First-principles data

crystal  space group  system  method  remark  result  experiment
Al3PAs2  I-4m2, no. 119  -  GW (G₀W₀@PBEsol)  -  computed minimum direct band gap 2.456 eV  -
Al5C3N  P63/mmc  +2% uniaxial strain along [0001]  PBEsol  -  conduction-band effective mass 0.35 mₑ  -
lithium niobite (LiNbO2)  -  -2.4% axial strain in the [0001] direction  PBEsol  -  mean atomic volume 9.2 Å3/atom  unstrained LiNbO2 (P63/mmc): volume = 9.66 Å³/atom (diffraction)
CsTlI3 (cesium thallium iodide)  Pm-3m, no. 221  -  PBE  -  formation enthalpy -1.00 eV/atom  -
Zn2Pb intermetallic  Fd-3m, no. 227  -  PET-OMat-S (machine-learned potential)  -  formation enthalpy 0.09 eV/atom  -
SnZr2MoS8  P3m1  -  optB88-vdW  -  formation enthalpy -1.17 eV/atom  -
CdZn3S4  P3m1  +2.4% uniaxial strain along [1-100], other dimensions held  PBEsol  -  avg. NN distance rNN 2.352 Å; shortest S–X distance (X in the first shell) 2.321 Å; first-shell S bond distance (max.) 2.521 Å  -
CdZn4Se5 (cadmium zinc selenide)  I-4m2, no. 119  -  LDA  -  computed energy gap 0.99 eV  Cd0.2Zn0.8Se (alloy, zincblende, F-43m): band gap = 2.37 eV (film, 300 K, spectroscopic ellipsometry)
TaC (tantalum carbide)  P63/mmc, no. 194  -  MACE-MPA-0 (machine-learned potential)  -  stiffness matrix element C44 110.8 GPa  -
ZnSO4  Pnma  +1.6% uniaxial strain along [010], other dimensions held  PBEsol  -  energy difference ΔE with respect to the unstrained lattice 0.582 meV per atom; uniaxial stress (tension positive) 1.573 GPa  -
Ca3Zn6As3BiP2  P31m, no. 157  -0.8% axial strain in the [11-20] direction  PBE  -  computed minimum direct band gap 0.330 eV  -
ZrNbMo2N4 (zirconium niobium molybdenum nitride)  P2/m, no. 10  +1.5% (001) biaxial strain  rev-vdW-DF2  -  computed energy gap 0.00 eV  -
CoNi3Cu2Sn6 intermetallic  P-3m1, no. 164  -  LDA  -  near-Fermi-level density of states (DOS, window half-width ≈ 0.4 eV) 0.495 states/eV per atom  -
Li5TaO5 (lithium tantalum oxide)  C2/m, no. 12  uniaxially strained by +1.6% along [100], zero transverse strain  PET-MAD-S 1.6 (machine-learned potential)  -  energy difference ΔE with respect to the unstrained lattice 1.341 meV per atom; uniaxial stress (tension positive) 2.740 GPa  -
HgZnSeTe  P3m1, no. 156  -1.5% (11-20) biaxial strain  Stillinger-Weber (force field)  without LO-TO splitting  highest optical phonon frequency at Γ 295 cm-1  -
Ni  Im-3m  -  MEAM (force field)  doubtful: the cell is unstable against strain in DFT  stiffness matrix element C11 91.28 GPa; stiffness matrix element C12 226.8 GPa; stiffness matrix element C44 158.6 GPa  -
2H-ScCuO2  -  -0.8% (0001) biaxial strain  PBE  -  low-frequency dielectric constant 13.7  -
VNbC  P2/m  -  SCAN  doubtful: it includes the strain energy of another functional's geometry  formation enthalpy -0.54 eV/atom  -
cubic perovskite BaTiO3  -  -  LDA  -  bulk modulus B0 195 GPa  bulk modulus = 200 GPa (cubic perovskite)
Li3SrGaTe4 (lithium strontium gallium telluride)  P-43m, no. 215  -  BLYP  -  conduction-band effective mass 0.26 mₑ  -
PbHf3C2Ge2  Cmm2, no. 35  -  PBE  -  mean atomic volume 22.3 Å3/atom  -
LaTaO4  P2/c  -  PBEsol  -  computed energy gap 3.86 eV  -
Zn2STe  P3m1, no. 156  -2.25% (11-20) biaxial strain  PBEsol  without LO-TO splitting  highest optical phonon frequency at Γ 312 cm-1  -
TaMoCo2 intermetallic  Cmmm, no. 65  +3.6% [001]/[100] shear strain  revTPSS  -  energy difference ΔE with respect to the unstrained lattice 1.565 meV per atom; τ 1.014 GPa  -